Computed values

[DFT-HSE06] Mo2NiGa [F-43m, no. 216], keeping the Fe2NiGa lattice: theoretical E_g = 0.0 eV
[HSE06@PBE] RuAl2 [Fddd, no. 70], at a pressure of 8 GPa: theoretical minimum direct energy gap = 1.824 eV
[DFT (LDA)] PdAg [P-6m2]: density of states N(E) averaged over approximately E_F ± 0.2 eV = 0.460 states/eV per atom, mean Fermi velocity ⟨v_F⟩ = 7.001 10⁵ m/s
[LAK] TiNbAl6 [C2/m, no. 12]: density of states N(E) averaged over approximately E_F ± 0.2 eV = 0.302 states/eV per atom
[HISS] ordered Ba0.5Ca1.5Zn [P4mm, no. 99]: density of states N(E) averaged over approximately E_F ± 0.4 eV = 0.721 states/eV per atom
[AM05] InGa3As2SbP [Pm, no. 6]: excess enthalpy over a mechanical mixture of Amm2 InGa3As2Sb2 and Amm2 InGa3As2P2 = 23.94 meV atom⁻¹
[OFR2] Pd2AuZn3 [P4/mmm, no. 123]: volume per atom = 14 Å³/atom
[DFT (LDA)] Ta3CuAl2 [P2/m]: density of states N(E) averaged over approximately E_F ± 0.2 eV = 0.532 states/eV per atom
[DFT-HSE06] magnesium cyanamide [R-3m, no. 166]: theoretical E_g = 5.1 eV
[mBEEF] Hg2Ge2P3Sb [C2, no. 5]: volume per atom = 24 Å³/atom
[DFT-PBEsol] Ta2WNb [F-43m, no. 216]: bulk modulus B_0 = 230 GPa
[DFT-r2SCAN] AuBGeO4 [I-4, no. 82]: effective mass of electrons = 0.37 m_0
[DFT-r2SCAN] GaAlInB2N5 [Cm, no. 8], under biaxial strain of -2.4% in the (001) plane, other dimensions fixed: ε(0) = 12
[HISS] Pb3SnTe4 [P4/mmm, no. 123]: theoretical minimum direct energy gap = 0.793 eV
[DFT-r2SCAN] ordered Cd0.5Hg0.5S [P-4m2, no. 115]: min. optical phonon freq. at Γ (imag. as negative) = 21.01 cm-1
[optB88-vdW] La6CoO12 [R-3, no. 148] (remark: doubtful: the gap is so narrow that the bands may be crossed or inverted): theoretical E_g = 0.0 eV
[r²SCANh] tetragonal silver indium selenide, (110) in-plane biaxial strain of +1.5%: volume per atom = 28 Å³/atom [expt.: unstrained AgInSe2 (I-42d): volume = 27.00 Å³/atom (diffraction)]
[mBEEF] Rb5LiSOTe [P4mm, no. 99]: E_form = -1.2 eV atom⁻¹
[HISS] TiIrBi [F-43m, no. 216], at a pressure of 2 GPa: theoretical minimum direct energy gap = 1.837 eV
[DFT-HSE06] SrLaAuS3 [Cmcm, no. 63]: E_form = -1.8 eV atom⁻¹
[SevenNet-0 (machine-learned potential)] Cs3TeO4F [P-43m]: min. optical phonon freq. at Γ (imag. as negative) = 37.03 cm-1
[DFT-r2SCAN] Cs2TeO4 [I-42m]: E_form = -1.5 eV atom⁻¹
[MS-B86bl] CaMg2Te3 [Immm, no. 71]: theoretical E_g = 1.4 eV
[DFT-HSE06] Cu2CdSnSSe3 [Cm, no. 8], +3% [010] uniaxial strain: theoretical E_g = 0.7 eV